First-principles data

We ran r2SCAN meta-GGA on Ca₃La₂N₄ (Cc) and found that its atomic volume is 19.5 Å³/atom.

We ran r²SCAN+rVV10 on BiMnV₂Te₂ (P-3m1) and found that its atomic volume is 23.2 Å³/atom.

We ran r2SCAN meta-GGA on FeCoAl₃ (P4mm) and found that its atomic volume is 12.3 Å³/atom.

We ran r2SCAN meta-GGA on dititanium carbide (Ti₂C) (P4₂/mnm) and found that its atomic volume is 13.1 Å³/atom.

When Al2O(P2O7) (P3121) is measured, the volume is 12.86 Å³/atom (diffraction). When Al₂O(P₂O₇) (Imm2) is calculated with r2SCAN meta-GGA, the atomic volume is 19.3 Å³/atom.

When Sn₃BN₅ (Pnma) is calculated with r2SCAN meta-GGA, the atomic volume is 11.5 Å³/atom.

We ran r2SCAN meta-GGA on Ba₂MgAlN₃ (C2/c) and found that its atomic volume is 19.3 Å³/atom.

When GdScB₄ (P6/mmm) is calculated with r2SCAN meta-GGA, the atomic volume is 11.2 Å³/atom.

We ran r²SCAN+rVV10 on ZrNbMoS₅ (C2/c) and found that its atomic volume is 19.2 Å³/atom.

When magnesium tetraborate (MgB₄O₇) (Cmcm) is calculated with r²SCAN+rVV10, the atomic volume is 7.5 Å³/atom.

We ran r2SCAN meta-GGA on CoPd₄Ga₃ (Pbam) and found that its atomic volume is 14.2 Å³/atom.

We ran r²SCAN+rVV10 on BaWC₂ (P1) and found that its atomic volume is 19.1 Å³/atom.

When Zr₃O₇ (Pc) is calculated with r²SCAN+rVV10, the atomic volume is 12.0 Å³/atom.

We ran r²SCAN+rVV10 on CuInGe₂P₄ (P-3m1) and found that its atomic volume is 21.6 Å³/atom.

When Ni₂ZrRuCl₁₂ (P312) is calculated with r²SCAN+U+rVV10, the atomic volume is 23.2 Å³/atom.

We ran r2SCAN meta-GGA on SrInRuO₅ (P2₁2₁2₁) and found that its atomic volume is 12.7 Å³/atom.

When Cu₂MoO₆ (C2/m) is calculated with r²SCAN+rVV10, the atomic volume is 12.5 Å³/atom.

When Ba3Cu2O5 (P2221) is calculated with r2SCAN meta-GGA, the atomic volume is 18.0 Å³/atom.

We ran r2SCAN meta-GGA on HfBe₂B₁₀ (Cmce) and found that its atomic volume is 8.3 Å³/atom.

When MgCr₂C (P6₃/mmc) is calculated with DFT (PBEsol), the atomic volume is 11.9 Å³/atom.

When Sr₅Sn₂Ge (I4/m) is calculated with r2SCAN meta-GGA, the atomic volume is 35.5 Å³/atom.

When LiSrCuSnSe4 (I-4) is calculated with r²SCAN+rVV10, the atomic volume is 24.9 Å³/atom.

When AgAl₃O₅ (C2/m) is calculated with r2SCAN meta-GGA, the atomic volume is 10.5 Å³/atom.

We ran r2SCAN meta-GGA on GdRuO₄ (Pc) and found that its atomic volume is 12.3 Å³/atom.